Computed values

cubic Hf₄BC₃ (Pm-3m), +1.6% uniaxial strain along [111]
functional: PET-MAD-S 1.6 (machine-learned potential)
atomic volume: 13.0 Å³/atom

trigonal GeGa₄STe₆ (P-3m1)
functional: PET-MAD-S 1.6 (machine-learned potential)
remark: doubtful: it includes the strain energy of another functional's geometry
enthalpy of formation: -0.22 eV per atom

orthorhombic Os₃Mo (Pmmn), -0.75% biaxial strain in the (100) plane
functional: OFR2
calculated energy gap: 0.00 eV

tetragonal AgBaPO₄ (P-42₁m)
functional: DFT (LDA)
calculated energy gap: 1.87 eV

tetragonal CoBaO₂ (P4/nmm)
functional: DFT-r2SCAN
remark: not the ground state
D_calc: 6.378 g/cm^3
average distance from each atom to its closest neighbor: 2.155 angstrom
a-axis lattice constant: 3.914 angstrom
lattice parameter c: 7.758 angstrom
mean bond length between the Co site and its 5 nearest neighbours: 2.057 angstrom

ZrFeCo4 (F-43m), -3.6% biaxial strain in the (001) plane
functional: DFT-HSE06
calculated energy gap: 0.00 eV

trigonal PtGe₄ (P3₁21)
functional: DFT-r2SCAN
atomic volume: 18.0 Å³/atom

monoclinic Ga₆Zn₆Mn (C2/m)
functional: DFT (LDA)
N(E) within ~0.4 eV of EF: 0.458 states/eV per atom
degree of spin polarisation around EF: -26.26 %
maximum site-projected spin moment: 2.246 Bohr magnetons

monoclinic Pt₂ZrSe₄Te₂ (Cm)
functional: BEEF-vdW
enthalpy of formation: -0.59 eV per atom

tetragonal Zn₂Rh₄HfLi (P4/mmm)
functional: MS-PBEl
N(E) within ~0.2 eV of EF: 0.481 states/eV per atom

LaLuAl2O6 (P-3m1), at 20 GPa
functional: DD-RSH-CAM
calculated minimum direct band gap: 7.419 eV

orthorhombic CP₂OSe₂ (P2₁2₁2₁)
functional: rev-vdW-DF2
onset of the high-absorption region (α ≥ 10/μm): 1.148 eV
reflectance at 589 nm: 31.02 %
index of refraction at 589 nm: 3.106
Im(ñ) at 589 nm: 1.072
index of refraction at 193 nm: 1.638
Im(ñ) at 193 nm: 1.243

triclinic C₅H₉Br₄Hg₂NO₂ (P1)
functional: GAM
effective mass of electrons: 0.75 m_0

rhombohedral WCrO₃ (R-3c)
functional: PET-OMat-S (machine-learned potential)
lowest Γ-point phonon frequency excluding acoustic modes (imaginary reported as negative): -202.8 cm-1

trigonal SnGeS₃ (P-31m)
functional: HSEsol
calculated energy gap: 0.00 eV
measured: SnGeS3 (P21/c): band gap = 2.23 eV

rhombohedral InMnAsSe (R3m)
functional: SevenNet-0 (machine-learned potential)
remark: not the ground state
polycrystalline shear modulus in the Voigt-Reuss-Hill approximation: 15.81 GPa
E_VRH: 42.67 GPa
elastic stiffness c11: 74.11 GPa
elastic stiffness c12: 41.07 GPa
elastic stiffness c13: 31.47 GPa
elastic stiffness c33: 70.77 GPa

rhombohedral Al₄CuIr₂ (R-3m), +1.5% biaxial strain in the (0001) plane
functional: DFT-r2SCAN
out-of-plane strain normal to (0001): -0.973 %

rhombohedral Cu₃Ag₂Co₂ (R3m), at 9 GPa
functional: DFT-PBEsol
N(E) within ~0.2 eV of EF: 0.764 states/eV per atom
degree of spin polarisation around EF: -59.61 %
maximum site-projected spin moment: 1.576 Bohr magnetons

hexagonal Kr (P6₃/mmc)
functional: DFT (LDA)
atomic volume: 37.8 Å³/atom

HfTi5C4 (P3m1)
functional: r2SCAN+SOC
calculated energy gap: 0.00 eV

tetragonal VLaS₄ (I4₁/a)
functional: DFT-r2SCAN
calculated energy gap: 0.98 eV

fluorite AmO₂
functional: AM05+U
net spin moment: 1.67 μB/atom

trigonal SiC (P3m1), -2% biaxial strain in the (11-20) plane
functional: GW (G0W0@r2SCAN)
calculated minimum direct band gap: 4.007 eV
measured: unstrained SiC (3C, F-43m): smallest direct gap = 6.0 eV (298 K)

trigonal Cd₄S₂SeTe (P3m1)
functional: DFT-r2SCAN
hole effective mass mh* harmonically averaged over directions: 0.316 m_0